DFT results

Within r2SCAN+rVV10, Hf4SnS4Se6 (space group P3m1) (+3% uniaxial strain along [1-100]) is found to have a volume of 24.7 Å³ per atom.
Within GGA-PBEsol, Cu2SnSeTe2 (space group Cmc21) is found to have a volume of 26.3 Å³ per atom.
Within GGA-PBEsol, In₆IrO₁₂ (space group R-3, no. 148) (+0.5% uniaxial strain along [0001]) is found to have a volume of 12.3 Å³ per atom.
Within GGA-PBEsol, AlBaBr₆ (space group Fm-3m, no. 225) (at 3 GPa) is found to have a volume of 39.5 Å³ per atom.
When TiO2 (P42/mnm) is measured, the volume is 10.39 Å³/atom (300 K, diffraction). titania (space group P6₂22, no. 180) (started as P3221) was studied in SevenNet-0+D3(BJ) (machine-learned potential), where its volume equals 19.8 Å³ per atom.
LaPdSi2 (space group Cmcm) was studied in HISS+SOC, where its volume equals 19.4 Å³ per atom.
Ga₂MgSSe₃ (space group P1, no. 1) (+2% uniaxial strain along [001]) was studied in PBEsol+D3, where its volume equals 23.6 Å³ per atom.
ZnCd₂SSe₂ (space group Cmc2₁, no. 36) (+2.4% uniaxial strain along [100]) was studied in Stillinger-Weber (force field), where its volume equals 25.2 Å³ per atom.
C4H8N2O2Se (space group P-1) (at 4.5 GPa) was studied in HSE06+D3, where its volume equals 8.1 Å³ per atom.
Within r²SCAN, PtIrBa₂Se₆ (space group Fm-3m, no. 225) (at 6 GPa) is found to have a volume of 24.0 Å³ per atom.
Within r2SCAN+rVV10, TaTi3Bi2P2 (space group P3m1) is found to have a volume of 18.8 Å³ per atom.
Within r²SCAN, Co2Ge (space group P-62m) is found to have a volume of 11.6 Å³ per atom.
C₄H₆N₂Te₃ (space group P2₁/c, no. 14) was studied in HSE06+D3, where its volume equals 16.4 Å³ per atom.
Within GGA-PBEsol, Mg3HgZn3O7 (space group R3m) is found to have a volume of 12.5 Å³ per atom.
BaPO₃ (space group Fm-3m, no. 225) was studied in r²SCAN, where its volume equals 12.0 Å³ per atom.
Ga₂GeO₅ (space group Pnnm, no. 58) (at 5 GPa) was studied in GFN1-xTB (tight binding) (remark: doubtful: it relaxed to a cell whose proportions differ from the given one's by over 8%), where its volume equals 12.5 Å³ per atom.